Simulation summary

PET-OMAD-S (machine-learned potential) predicts that Hf4Ti2C3N3 (Pm) (+2.25% shear strain between [001] and [010]) has a strain energy of 3.351 meV per atom and a shearing stress of 4.265 GPa. LDA predicts that PtPd2NiSi4 (Pm) (remark: doubtful: it includes the strain energy of another functional's geometry) has an E_form of -0.59 eV/atom. r2SCAN predicts that a 2D slab of H₂ZnO₂ (in-plane ε_xx = ε_yy = +2%) has an electron affinity of 1.19 eV. PBEsol predicts that cubic BaHfS₃ has a mean atomic volume of 24.3 A^3/atom. PBEsol gives ScBa₂Cu₃O₇ (Pmmm) an E_form of -1.85 eV/atom. Measurements on MgO (Fm-3m) find a = 4.2 Å (rock salt, powder XRD) and a density of 3570 kg/m³ (323 to 373 K). PBE predicts that MgO has an a-axis lattice constant of 4.247 angstrom, a mass per unit volume of 3.495 g/cm^3, a ⟨d_NN⟩ of 2.123 angstrom and a closest interatomic contact involving magnesium of 2.123 angstrom. r2SCAN gives TiVSi2 (Pmmm) (+1.2% shear strain between [100] and [010]) an average DOS within approximately ±0.2 eV of the Fermi level of 0.645 states/eV per atom, a ⟨v_F⟩ of 4.142 10⁵ m/s, a strain energy of 1.047 meV per atom and a shearing stress of 2.077 GPa. LDA gives ordered W₀.₅Mo₀.₅Se₂ (P3̄m1) a CBM effective mass of 0.56 m_0. PET-OMat-S (machine-learned potential) predicts that Ta₂CuAl (Pmmm) has a mean atomic volume of 15.9 A^3/atom. r2SCAN predicts that Mo2SbS2 (P21/m) (-3% biaxial strain in the (001) plane) has an average DOS within approximately ±0.2 eV of the Fermi level of 0.314 states/eV per atom. rev-vdW-DF2 predicts that Ge₂BiGaTe₅ (R3m) has a mean atomic volume of 29.4 A^3/atom. PBE predicts that ordered Sc₀.₆₂₅Al₀.₃₇₅N (P3m1) has a mean atomic volume of 13.0 A^3/atom. PBEsol gives ordered Mn₃Ga₀.₅Al₀.₅ (Cmmm) ((001) biaxial strain, ε = +2.4%) a maximum distance from Ga to its first-shell neighbors of 2.699 angstrom and a (001) out-of-plane strain of -1.217 %. PBE predicts that Cu₂SiP₂Cl₂ (Fmm2) (remark: doubtful) has a m_h* (harmonic average over directions) of 0.459 m_0. vdW-DF-cx predicts that AgCuCl₂ (P4̄m2) (remark: doubtful: it relaxed to a cell whose proportions differ from the given one's by over 8%) has a mean atomic volume of 18.8 A^3/atom. PBEsol predicts that GeSn₂N₄ (P2₁/m) ([001] axis strained uniaxially by -2%) has a strain energy of 2.212 meV per atom and a σ_uniaxial (tensile > 0) of -2.090 GPa. As measured, HfSiO4 (hafnon, zircon type, I41/amd) has a density of 7 g/cm³. PBE predicts that HfSiO₄ (C2) has a mass per unit volume of 3.189 g/cm^3, a ⟨d_NN⟩ of 1.708 angstrom, an a-axis lattice constant of 5.855 angstrom, a unit-cell edge length b of 10.14 angstrom, a cell length c of 9.491 angstrom and a β angle of the conventional unit cell of 90.00 deg. MACE-MPA-0 (machine-learned potential) gives InAl₂P₃ (P3m1) an E_form of -0.47 eV/atom. PBEsol gives Sc₃Si₂Cl (P3̄m1) (remark: without LO-TO splitting) a highest-frequency Γ mode without LO–TO splitting of 366 cm^-1. MACE-MPA-0 (machine-learned potential) predicts that Ga₆PAs₅ (P3m1) has an E_form of -0.36 eV/atom. PET-MAD-S 1.6 (machine-learned potential) predicts that B2 W₀.₅Mo₀.₅ ((001) biaxial strain, ε = +1.5%) (remark: without LO-TO splitting) has a highest-frequency Γ mode without LO–TO splitting of 176 cm^-1. In experiments on Mn2O3 (Pbca), the ordered moment is 3.5 μB (for Mn, 2 K, neutron powder diffraction). PBEsol gives Mn2O3 (Cmcm) an average DOS within approximately ±0.4 eV of the Fermi level of 0.493 states/eV per atom, a spin polarisation in the vicinity of the Fermi level of 29.75 %, a maximum site-projected spin moment of 3.091 Bohr magnetons and a structural energy difference relative to the Ia3̄ form of 188.8 meV per atom. PBEsol predicts that PtCoO₂ (R3̄m) ([112̄0] axis strained uniaxially by -1.5%) has an average DOS within approximately ±0.2 eV of the Fermi level of 0.209 states/eV per atom and a σ_uniaxial (tensile > 0) of -4.467 GPa. RPBE gives TaNbWC₃ (P6̄2c) (remark: doubtful: it includes the strain energy of another functional's geometry) an E_form of -0.05 eV/atom.